DFT results

chalcopyrite MgSiAs2 [I-42d], (110) surface, 6.3 Å film
functional: r2SCAN
IP: 5.30 eV

3R-WS2 [R3m, #160], nanosheet, 2-layer slab
functional: HSE06@PBE
remark: doubtful
IP: 5.40 eV
lab value: WS2 (R3m): ionisation energy 5.74 eV (film, 1 layer)

BP, nanosheet
functional: MS2
IP: 5.20 eV

zincblende GaP, (110) slab, film thickness 13.5 Å
functional: PBEsol+D3(BJ)
IP: 5.31 eV
lab value: ionisation energy 5.98 eV (single crystal, (110) face, 1x1 surface)

ordered Na0.75Li0.25S [P-6m2, #187], (11-20) slab, film thickness 8.6 Å
functional: vdW-DF
IP: 4.04 eV

InAs, (110) slab, approximately 9 Å thick
functional: HSE06@PBE
IP: 5.22 eV

AgP2BiSe6, nanosheet
functional: PBE
remark: doubtful
IP: 5.74 eV

Ga3As2Sb [Imm2, #44], (010) slab, film thickness 18.8 Å
functional: PBE+D3(BJ)
IP: 4.56 eV

alpha-PbO [P4/nmm, #129], nanosheet, 2-layer slab
functional: r2SCAN
IP: 4.44 eV

C [Fd-3m], (110) surface, 18.9 Å film, hydrogen-capped
functional: PBEsol
IP: 2.95 eV

Li3Cl2I [I4/mmm, #139], (100) slab, film thickness 3.9 Å
functional: HSE06
IP: 6.11 eV

antifluorite Mg2Sn [Fm-3m], (110) surface, 4.8 Å film
functional: PBE+D3(BJ)
IP: 3.74 eV

YKF4 [R-3m, #166], (11-20) slab, film thickness 6.0 Å
functional: PBEsol
IP: 8.27 eV

rocksalt RbF [Fm-3m, #225], (001) slab, film thickness 14.4 Å
functional: PBE
IP: 5.67 eV

InGaSb2 [P3m1], (11-20) surface, 6.7 Å film
functional: PBE
IP: 4.87 eV

ordered CdSe0.25Te0.75 [R3m, #160], (11-20) slab, film thickness 4.6 Å
functional: PBE
IP: 5.49 eV

WMoO6 [Pmc21], sheet, 1 layer
functional: HSE06@PBE
remark: doubtful
IP: 9.93 eV

Zn2PBr [R3m, #160], nanosheet, 4-layer slab
functional: HSEsol
remark: doubtful
IP: 4.56 eV

SnS2, neutral S vacancy in a sheet, 36-atom cell
functional: PBE+D3
remark: doubtful
IP: 6.04 eV

ferroelectric LiNbO3 [R3c], (11-20) surface, 5.2 Å film
functional: PBE
IP: 6.32 eV

monoclinic GaAlO3 [C2/m], (100) surface, 11.5 Å film
functional: PBE0@PBE
IP: 8.48 eV

ε-In2S3, (0001) slab, film thickness 6.0 Å
functional: LDA
IP: 6.17 eV

ScInO3 [R3c], (11-20) surface, 5.4 Å film
functional: HSE03
IP: 7.30 eV

rocksalt NaCl [Fm-3m, #225], (110) slab, film thickness 10.0 Å
functional: HSE06@PBE
IP: 7.26 eV
lab value: NaCl (Fm-3m): ionisation energy 8.54 eV (photoelectric threshold)

ordered In0.5Ga0.5S, nanosheet
functional: PBEsol
remark: doubtful
IP: 6.55 eV

perovskite MgNaF3 [Pnma, #62], (001) slab, film thickness 5.4 Å
functional: PBEsol
IP: 7.73 eV

Rb2Se3 [Cmc2_1, #36], (110) slab, film thickness 6.2 Å
functional: PBEsol
IP: 3.96 eV

ordered Sn0.5Ge0.5Te0.75Se0.25, nanosheet
functional: PBE
remark: doubtful
IP: 4.48 eV

Ga2NAs [P3m1, #156], (11-20) slab, film thickness 7.1 Å
functional: PBEsol+D3(BJ)
IP: 4.94 eV

4H-CdI2 [P6_3mc, #186], nanosheet, 3-layer slab
functional: HSE06@PBE
IP: 6.80 eV

InSbTe3 [R3m, #160], nanosheet, 1 ML
functional: PBEsol+D3(BJ)
remark: doubtful
IP: 5.21 eV

MgSiO3 [C2/m, #12], (001) slab, film thickness 16.5 Å
functional: revPBE
IP: 5.78 eV